First-principles data

Within r2SCAN+rVV10, MgHgSn$_{2}$P$_{4}$ (#82) is found to have a shear modulus of 30 GPa and a Young's modulus of 79 GPa.
Within r²SCAN, the Zr$_{2}$Ni$_{3}$ (010) surface (#63) (spin-restricted) is found to have a surface energy of 1.65 J/m².
Within r²SCAN, Cu3SbSe4 (I-42m) is found to have a volume of 22.7 Å³ per atom. As measured, Cu3SbSe4 (I-42m) has a volume of 22.59 Å³/atom (diffraction).
Within r²SCAN, the Ag$_{2}$HgSiSe$_{3}$S (001) surface (#8) (remark: may be polar) is found to have a surface energy of 0.71 J/m².